Calculated properties

With GGA-PBE, we obtain for MoFeNi (P21/m, #11) a largest local magnetic moment (spin contribution) of 1.810 μ_B.
Calculations on HfVO4 (P-4m2, #115) with WC yield a largest local magnetic moment (spin contribution) of 1.017 μ_B.
With LDA, we obtain for MnBr2 (C2/m, #12) a largest local magnetic moment (spin contribution) of 4.738 μ_B. Experiment gives MnBr2 (CdI2 type, P-3m1) an ordered moment of 5 μB (for Mn).
Calculations on Bi2FeAlO6 (R3, #146) with GGA-PBEsol (remark: not the ground state) yield a largest local magnetic moment (spin contribution) of 3.950 μ_B.
Calculations on a free-standing 2D crystal of CoC2N2S2 (uniaxial strain of +6% in the sheet plane, transverse to the shortest primitive vector) with r²SCAN yield a largest local magnetic moment (spin contribution) of 2.557 μ_B.
With r²SCAN, we obtain for Pb2FeNbO6 (Pmm2, #25) (magnetic moments reversed on every other (010) plane) a largest local magnetic moment (spin contribution) of 3.977 μ_B. Measurements on PbFe0.5Nb0.5O3 (alloy, rhombohedral perovskite, R3) find an ordered moment of 2.55 μB (polycrystal, for Fe, 4.2 K, neutron diffraction).
With HSE, we obtain for NiAs-type CrTe a largest local magnetic moment (spin contribution) of 3.934 μ_B. When it is measured, the ordered moment is 2.45 μB (NiAs type, for Cr).
With GGA-PBE, we obtain for Sc5Co2In4 (Pbam, #55) a largest local magnetic moment (spin contribution) of 0.000 μ_B.
With vdW-DF-C09, we obtain for BiFeO3 (P4mm, #99) a largest local magnetic moment (spin contribution) of 3.730 μ_B. In the lab, BiFeO3 (rhombohedrally distorted perovskite, R3c) shows an ordered moment of 4.11 μB (single crystal, for Fe).
With r²SCAN, we obtain for Fe2B2O5 (P-1, #2) a largest local magnetic moment (spin contribution) of 3.670 μ_B.
With r²SCAN, we obtain for alpha′-NaV2O5 (initial space group: Pmn21) a largest local magnetic moment (spin contribution) of 0.581 μ_B and an E − E(Cmcm) of -39.99 meV per atom.
With GGA-PBEsol, we obtain for Ti3VO8 (C2/m, #12) (+3% [010] uniaxial strain) a largest local magnetic moment (spin contribution) of 0.716 μ_B, a strain energy of 9.706 meV per atom and a σ (uniaxial, tension positive) of 9.861 GPa.
With GGA-PBE, we obtain for ScFe4P2 (P42/mnm, #136) a largest local magnetic moment (spin contribution) of 1.020 μ_B.
Calculations on Pb2CoF6 (Cmce, #64) with r²SCAN yield a largest local magnetic moment (spin contribution) of 2.750 μ_B.
Calculations on V2CrMnO6 (P21/m, #11) with PBE+U yield a largest local magnetic moment (spin contribution) of 4.590 μ_B.
Calculations on KMnHfF7 (Cmcm, #63) with r²SCAN yield a largest local magnetic moment (spin contribution) of 4.650 μ_B.
With PBE+U, we obtain for NaCaCo2F7 (Imma, #74) a largest local magnetic moment (spin contribution) of 2.790 μ_B.
Calculations on CdMnSe2 (R3m, #160) with rSCAN (remark: not the ground state) yield a largest local magnetic moment (spin contribution) of 4.354 μ_B.
Calculations on ZrVS4 (P-3m1, #164) with LDA yield a largest local magnetic moment (spin contribution) of 0.995 μ_B.
Calculations on Ti3Ag (Pm-3m, #221) ((001) in-plane biaxial strain of +2%) with GGA-PBEsol (remark: doubtful: differences from other cells or methods may come from unequal k-meshes, smearings or other settings) yield a largest local magnetic moment (spin contribution) of 0.001 μ_B.
With PBE+U, we obtain for CrCo3Ge2O8 (Imma, #74) a largest local magnetic moment (spin contribution) of 3.310 μ_B.
With SCAN, we obtain for EuH2 (Pnma, #62) ((001) in-plane biaxial strain of -0.75%) a largest local magnetic moment (spin contribution) of 6.615 μ_B.
Calculations on CoInF5 (Cmcm) with PBE+U yield a largest local magnetic moment (spin contribution) of 2.810 μ_B.
With PBE+U, we obtain for SrCo2Cr2O8 (R-3, #148) a largest local magnetic moment (spin contribution) of 3.100 μ_B.
With GGA-PBEsol, we obtain for SnCu3Hf4O12 (Im-3, #204) a largest local magnetic moment (spin contribution) of 0.578 μ_B.
Calculations on NaCu2VF7 (C2/m, #12) with PBE+U yield a largest local magnetic moment (spin contribution) of 1.900 μ_B.
Calculations on beta-Mn2V2O7 (C2/m, #12) with SCAN yield a largest local magnetic moment (spin contribution) of 4.262 μ_B. In experiments on Mn2V2O7 (alpha, triclinic, P-1), the ordered moment is 5.19 μB (single crystal, for Mn, 4 K, single-crystal neutron diffraction refinement).
Calculations on rhombohedral NdOF (R-3m, #166) ((0001) in-plane biaxial strain of -3%) with GGA-PBEsol yield a largest local magnetic moment (spin contribution) of 2.827 μ_B, a strain energy of 19.37 meV per atom and a mean in-plane stress (negative in compression) of -7.138 GPa.
Calculations on Ba2CaMn3O9 (Cmm2, #35) with r²SCAN yield a largest local magnetic moment (spin contribution) of 2.900 μ_B.
With GGA-PBE, we obtain for Fe6HgSi4 (R-3m) a largest local magnetic moment (spin contribution) of 1.790 μ_B.
Calculations on CaCr2P2O10 (Fddd, #70) with PBE+U yield a largest local magnetic moment (spin contribution) of 2.570 μ_B.
With PBE+U, we obtain for MnFeGe2O6 (C2/c) a largest local magnetic moment (spin contribution) of 4.620 μ_B.